DFT-PBEsol gives ZnNiZr2Ge2 (Immm) (-2.4% (010) biaxial strain, out-of-plane dimension fixed) a computed band gap of 0.00 eV.
DFT-PBEsol predicts that α-Ge3N4 (biaxially strained by -1% in the (0001) plane) has a V/N of 12.3 Å^3/atom.
DFT-PBEsol predicts that In4Te2SeS (Fmm2) (at 4 GPa) has a V/N of 24.9 Å^3/atom.
r2SCAN+rVV10 gives TaLi2SbO6 (R-3) a computed smallest valence-to-conduction band gap at the same k-point of 3.760 eV.
optB88-vdW predicts that WO2 (Fm-3m) (P = 6 GPa) has an electronic density of states near the Fermi level (within about 0.2 eV) of 1.507 states/eV per atom and a Fermi velocity averaged over the Fermi surface of 1.998 10⁵ m/s.
DFT-PBEsol predicts that CdK4P2 (R-3m) has a me* of 0.26 m0.
DFT-PBE gives Ir2Mn5Zn (Amm2) (remark: doubtful) a net magnetization of 0.73 μB per atom.
DFT-PBE predicts that a free-standing 2D crystal of Tl2O (-3% in-plane biaxial strain) has a computed smallest valence-to-conduction band gap at the same k-point of 0.881 eV.
PBE0 gives GaScN2 (Fd-3m) (remark: doubtful: it includes the strain energy of another functional's geometry) an energy relative to the ordered R-3m structure of 4.819 meV/atom.
DFT-PBEsol predicts that PtNbSi (F-43m) has a V/N of 17.5 Å^3/atom. Experiment gives PtNbSi (Pnma) a volume of 15.00 Å³/atom (diffraction).
DFT-PBE gives CrAs (P63/mmc) a V/N of 16.2 Å^3/atom. As measured, CrAs (Pnma) has a volume of 15.57 Å³/atom (diffraction).
DFT (LDA) predicts that zinc-blende InSb (F-43m) (remark: without LO-TO splitting) has a highest Γ-point phonon frequency of 184 cm^-1. When it is measured, the highest zone-centre phonon is 179.6 cm⁻¹ (zincblende, 300 K, polarized micro-Raman).